With PET-OMAD-S (machine-learned potential), we obtain for trigonal Mg₂ZnO₃ in P-3m1 ((0001) biaxial strain, ε = -1%) a total energy per atom referenced to zero strain of 1.750 meV per atom and a direction-averaged in-plane stress σip (positive for tension) of -2.581 GPa.
Calculations on rhombohedral Zn₅SeTe₄ in R3m with r²SCAN yield an E_form of -0.61 eV per atom.
With GGA-PBEsol, we obtain for monoclinic Sn₃SiO₈ in P2/m (under an applied pressure of 10 GPa) an effective mass of electrons of 0.25 m0.
With GGA-PBEsol, we obtain for orthorhombic TiIrO₄ in Cmmm a first-shell Ir bond distance (max.) of 1.977 Å.
With GGA-PBEsol, we obtain for tetragonal Mn₃Ru₃Sn₂ in P4mm (at the lattice parameters of Mn₃Co₃Sn₂) a DOS near EF (about ±0.2 eV) of 1.004 states/eV per atom, a spin polarization around the Fermi energy of 7.66 % and a largest atomic spin magnetic moment of 2.501 μB.
With PET-MAD-S 1.6 (machine-learned potential), we obtain for orthorhombic cupric selenide a volume of 19.7 Å^3/atom. When CuSe (P63/mmc) is measured, the volume is 19.31 Å³/atom (diffraction).
With GGA-PBE, we obtain for cubic TiGa₃N₄ in Pm-3m a volume of 9.9 Å^3/atom.
Calculations on rhombohedral NaV₇O₁₂ in R-3 with PBE+U yield a volume of 10.6 Å^3/atom.
With GGA-PBE, we obtain for hexagonal LaRh₃Co₃Sn₄ in P-6m2 a largest atomic spin magnetic moment of 0.520 μB.
Calculations on orthorhombic Zn₃CTe in Pmmm with MACE-MPA-0 (machine-learned potential) yield an incompressibility of 58 GPa.
Calculations on K2SeBr6 in Fm-3m (+0.75% biaxial strain in the (001) plane) with GGA-PBEsol (remark: doubtful) yield a hole effective mass (harmonic mean over directions) of 0.955 m0.
With GGA-PBEsol, we obtain for zincblende aluminium antimonide a volume of 29.3 Å^3/atom. Measurements on AlSb (F-43m) find a volume of 28.86 Å³/atom (diffraction).
With DFT-LDA, we obtain for orthorhombic Cd₃SiTe in Pmmm (remark: without LO-TO splitting) a highest-frequency Γ mode without LO–TO splitting of 278 cm-1.
With GGA-PBEsol, we obtain for glaserite-type K₃NaSe₂O₈ in P-3m1 (+1.5% uniaxial strain parallel to [1-100]) a lowest Γ-point phonon frequency excluding acoustic modes (imaginary reported as negative) of 14.07 cm-1, a one-third of the trace of the high-frequency dielectric tensor of 2.548 and an orientationally averaged refractive index in the long-wavelength limit of 1.596.
With rSCAN, we obtain for hexagonal CuZn₄As₃ in P-6m2 (remark: doubtful: it includes the strain energy of another functional's geometry) an E_form of 0.10 eV per atom.
Calculations on orthorhombic In₄AlSb₅ in Imm2 with PET-OMAD-S (machine-learned potential) (remark: without LO-TO splitting) yield a highest-frequency Γ mode without LO–TO splitting of 295 cm-1.
With rev-vdW-DF2, we obtain for Sn4SSe3 in Pm (at 2 GPa) a calculated band-gap energy of 0.52 eV. In experiments on Sn4SSe3 (alloy, Pnma) at ambient pressure, the band gap is 0.94 eV (300 K).
With DFT-LDA, we obtain for CrBr3 in R-3 a largest atomic spin magnetic moment of 2.748 μB. In experiments on it, the ordered moment is 2.83 μB (rhombohedral BiI3 type, for Cr, polarized neutron diffraction).
Calculations on orthorhombic La₁₁Mn₄In₅Ga₄ in Cmmm with GGA-PBE yield a volume of 26.8 Å^3/atom.
Calculations on a sheet of PbO with r²SCAN yield an E_vac − E_CBM of 2.14 eV.
With SevenNet-0 (machine-learned potential), we obtain for tetragonal Mg₂HfTiO₆ in I4mm an E_form of -2.82 eV per atom.
With HSE06@PBE, we obtain for cubic perovskite PbSnO3 in Pm-3m a calculated band-gap energy of 2.67 eV. As measured, PbSnO3 (Fd-3m) has a band gap of 2.8 eV (powder, UV-vis diffuse reflectance).
Calculations on ZrO2 in P42/nmc (+1% uniaxial strain along [110]) with rigid-ion Morse (force field) (remark: doubtful) yield a total energy per atom referenced to zero strain of 2.159 meV per atom and a uniaxial tensile stress (negative in compression) of 6.245 GPa.
With PET-OMAD-S+D3(BJ) (machine-learned potential), we obtain for tetragonal SnS₂ (stannic sulfide) in P4₂/mnm a lowest Γ-point phonon frequency excluding acoustic modes (imaginary reported as negative) of -72.59 cm-1.